formula & symmetry & case & method & remark & result & measured \\
\hline
Al2VTi & P4/mmm & - & GGA-PBEsol & - & ρ 4.293 g/cc; nearest-neighbor distance averaged over all atoms 2.708 Å; length of lattice vector a 3.830 Å; c-axis length 4.028 Å; average Al-site bond length (12 nearest neighbors) 2.756 Å & - \\
Ti3Sr2BaO9 & P-3m1 & +0.5% biaxial strain parallel to (0001) & r²SCAN & doubtful: the result may have an error that comes from the set-up or the analysis & m_e* 0.63 m₀ & - \\
Zn2PCl & P-6m2 & - & SevenNet-l3i5 (machine-learned potential) & - & G_VRH 13.24 GPa; Hill Young's modulus E_H 36.66 GPa; second-order elastic constant C11 66.91 GPa; second-order elastic constant C12 53.13 GPa; second-order elastic constant C13 41.03 GPa; second-order elastic constant C33 71.86 GPa & - \\
Hf2Ta3O10 & C2/m & - & MACE-MPA-0 (machine-learned potential) & without LO-TO splitting & ω_max(Γ) 611 1/cm & - \\
α-GeSe & Pnma & -3% [001] uniaxial strain & MS2 & - & directionally averaged hole effective mass (harmonic mean) 0.281 m₀ & - \\
NiPdCoFe & P4mm & - & DFT-LDA & - & magnetic moment 1.3 μB/atom & Fe0.25Co0.25Ni0.25Pd0.25 (alloy, Fm-3m): saturation moment per atom = 1.478 μB (magnetization isotherm at 50 K) \\
ordered Cd0.5Hg0.5S & R3m & - & Stillinger-Weber (force field) & - & volume 25 Å³ per atom & - \\
beta-Ge3N4 & - & - & rev-vdW-DF2 & - & volume 13 Å³ per atom & - \\
AlGaIn2O6 & P-6m2 & -1.6% [0001] uniaxial strain & DFT-LDA & doubtful & directionally averaged hole effective mass (harmonic mean) 1.727 m₀ & - \\
BiSbS3 & - & 2D sheet, strained +6% along both in-plane axes & SCAN & - & CBM depth below vacuum 6.0 eV & - \\
Ta2EuRb2O7 & Cmcm & - & PBE+U & - & formation energy from the elements -3.1 eV per atom & - \\
CuAu-ordered InCuS2 & - & +2% [100] uniaxial strain & r²SCAN & - & strain energy 2.152 meV per atom; stress along the uniaxial loading direction (positive for tension) 1.624 GPa & - \\
ordered Hf0.5Zr0.5N & P-6m2 & - & r²SCAN & - & volume 12 Å³ per atom & - \\
pyrochlore Y2Ge2O7 & Fd-3m & - & HSE06@PBE & - & computed minimum direct energy gap 5.184 eV & - \\
Ni-diopside (NiCaSi2O6) & - & -1% [001] uniaxial strain & GGA-PBE & - & length of lattice vector a 9.877 Å; b-axis lattice constant 9.011 Å; c-axis length 5.243 Å; ρ 3.711 g/cc; nearest-neighbor distance averaged over all atoms 1.744 Å; shortest Si nearest-neighbour distance 1.607 Å & NiCaSi2O6 (C2/c): a = 9.734, b = 8.891, c = 5.228 Å (single crystal, single-crystal X-ray diffraction, on the paper's own axes) \\
Zn4Cu2AuCo & Pmmm & - & WC & doubtful: it includes the strain energy of another functional's geometry & formation energy from the elements -0.1 eV per atom & - \\